DFT results

At the PBEsol level, NaMoIn2F6 in Fm-3m shows a lowest optical phonon at the zone centre (negative if imaginary) of -63.18 cm⁻¹.
According to LDA, monoclinic CdCuInS3 in Cm (remark: without LO-TO splitting) has a top optical phonon of 342 cm-1.
According to GW (G₀W₀@HSE06), orthorhombic boron nitride in Fmm2 has a computed smallest direct gap of 6.837 eV. In the lab, BN (hexagonal (layered), P63/mmc) shows a smallest direct gap of 6.42 eV (film, 300 K, photocurrent excitation spectroscopy).
According to BLYP, tetragonal AuK5O2Se in P4/mmm has an energy of formation of -1.25 eV/atom.
At the PET-OMat-S (machine-learned potential) level, 3C-silicon carbide in F-43m (under biaxial strain of +3% in the (111) plane) shows a mean lattice thermal conductivity at 300 K of 289.4 W/(m K), a lattice thermal conductivity across the c axis at 300 K of 273.0 W/(m K), a lattice thermal conductivity along the c axis at 300 K of 322.2 W/(m K) and a mean lattice thermal conductivity at 300 K with a single isotope of each element of 323.8 W/(m K). Experimentally, unstrained SiC (β (3C), F-43m) has a thermal conductivity of 490 W/(m K) (single crystal, 300 K). Experimentally, unstrained SiC (β, F-43m) has a thermal conductivity of 4.9 W/(cm K).
According to PBEsol, tetragonal Au2Hf in I4/mmm (remark: without LO-TO splitting) has a top optical phonon of 149 cm-1.
At the HSE06+D3 level, trigonal ordered In0.5Ga0.5Se in P3m1 shows a lattice constant a of 3.885 Å, a lattice constant c of 16.78 Å, a density of 5.185 g/cm³, a mean distance to the nearest neighbour of 2.553 Å, a shortest distance from Ga to its first shell of neighbours of 2.498 Å and a longest distance from Ga to its first shell of neighbours of 2.623 Å.
At the rVV10 level, B19 AuTi martensite (under biaxial strain of +0.5% in the (001) plane) shows a density of states within about 0.2 eV of the Fermi level of 0.941 states/eV per atom, a mean Fermi velocity of 2.905 10⁵ m/s, a spin polarisation near the Fermi level of 22.40 %, a largest spin moment on one atom of 0.693 μB, an energy relative to the unstrained cell of 0.390 meV/atom and a mean in-plane stress, positive in tension of 0.890 GPa. In the lab, AuTi (Pmma) shows an ordered moment of 0.15 μB (for Ti, at 2 K, by neutron diffraction, on a polycrystal).
According to SevenNet-0 (machine-learned potential), monoclinic GeMg3S8Zn3 in C2/m has a volume of 18.3 Å³/atom.
At the r²SCAN level, Na2LaBiTeS3 in Pm shows a lowest optical phonon at the zone centre (negative if imaginary) of 49.20 cm⁻¹, a mean electronic relative permittivity of 6.712 and a long-wavelength refractive index (mean over directions) of 2.591.
According to CHGNet 0.3.0 (machine-learned potential), orthorhombic iron monoboride in Cmcm (+2.25% shear, axes [100] and [001]) has an energy relative to the unstrained cell of 0.721 meV/atom and a shear stress of 1.331 GPa.
According to PBEsol, monoclinic ordered Ta0.5Nb0.5Ga in Pm has a density of states within about 0.4 eV of the Fermi level of 0.287 states/eV per atom, a highest zone-centre vibration of the computed cell of 309.0 cm⁻¹ and an energy of mixing from NbGa and TaGa in the Cmcm structure of -2.188 meV/atom.
According to PBEsol, orthorhombic Na2PRb in Pmmn has a shear modulus (Hill average) of 9.55 GPa, a Young's modulus (Hill average) of 24.07 GPa, a Poisson's ratio (Hill average) of 0.260, a longitudinal speed of sound in a polycrystal of 3.581 km/s and a transverse speed of sound in a polycrystal of 2.039 km/s.
According to PBEsol, tetragonal AgIn4Ni in P4/mmm (6 GPa) (remark: without LO-TO splitting) has a top optical phonon of 219 cm-1.
According to r2SCAN+D3(BJ), orthorhombic ISeY in Pmmn (under biaxial strain of -3% in the (001) plane) (remark: without LO-TO splitting) has a top optical phonon of 238 cm-1.
According to HSE06+D3(BJ), trigonal AlB2N2P in P3m1 has a density of states within about 0.4 eV of the Fermi level of 0.050 states/eV per atom, a shear modulus (Hill average) of 55.41 GPa, a Young's modulus (Hill average) of 140.6 GPa, an elastic constant C11 of 532.3 GPa, an elastic constant C12 of 151.9 GPa and an elastic constant C13 of 4.12 GPa.
According to BEEF-vdW, cubic CaInLiZr in F-43m has a lowest optical phonon at the zone centre (negative if imaginary) of 95.90 cm⁻¹.
According to rigid-ion Morse (force field), rhombohedral BaTiO3 in R3m (+1.6% biaxial strain in the (11-20) plane) (remark: doubtful) has a volume of 13.1 Å³/atom. Experimentally, unstrained BaTiO3 (R3m) has a volume of 12.84 Å³/atom (diffraction).
At the PBEsol level, MgCdHg2Se4 in I-42m (-0.8% uniaxial strain along [100]) shows an energy relative to the unstrained cell of 0.128 meV/atom and a uniaxial stress, positive in tension of -0.180 GPa.
According to r²SCAN, SrHgO2 in P63/mmc has a lowest optical phonon at the zone centre (negative if imaginary) of 18.85 cm⁻¹, a mean electronic relative permittivity of 3.546, a long-wavelength refractive index (mean over directions) of 1.883 and a birefringence (extraordinary less ordinary index) of 0.274.
At the PET-MAD-S 1.6 (machine-learned potential) level, tetragonal CrV7 in I4/mmm ((001) plane strained biaxially by +3%, remaining dimensions unchanged) (remark: without LO-TO splitting) shows a top optical phonon of 246 cm-1.
At the optB88-vdW level, rhombohedral O6PbSn2Sr in R3 shows a volume of 15.4 Å³/atom.
According to r²SCAN, BaSr3Mg2As4 in Cm (+1.5% uniaxial strain along [001]) has a longest distance from Ba to its first shell of neighbours of 3.466 Å and a mean transverse strain of -0.449 %.
According to r2SCAN+rVV10, triclinic AgCu3In2 in P1 has an energy of formation of 0.02 eV/atom.
At the PET-MAD-S 1.6 (machine-learned potential) level, Sn2Ge5Si in R3m shows an energy of formation of 0.11 eV/atom.
According to HSE06, orthorhombic C4NbTiW2 in Pmm2 has a computed band gap of 0.00 eV.
At the OFR2 level, tetragonal Al5Ir4Ta in P4/mmm shows a volume of 14.0 Å³/atom.
At the PBEsol level, hexagonal NaPZn in P63/mmc (remark: without LO-TO splitting) shows a top optical phonon of 345 cm-1.
According to r²SCAN, InN in P-6m2 has an energy of formation of 0.48 eV/atom. Experimentally, InN (wurtzite, P63mc) has a formation enthalpy of -4.6 kcal/mol, or -0.0997 eV/atom (298 K).
At the MACE-MPA-0 (machine-learned potential) level, monoclinic Ca2N4SnZr in P2/m (2 GPa) shows a volume of 13.3 Å³/atom.
At the LDA level, YMnFeAl2C in Pmmm shows a net moment of 0.08 μB/atom.
According to PET-OMAD-S (machine-learned potential), tetragonal NOTa in I41md (under biaxial strain of +1.5% in the (001) plane) has a volume of 13.1 Å³/atom. When unstrained NOTa (P21/c) is measured, the volume is 10.66 Å³/atom (diffraction).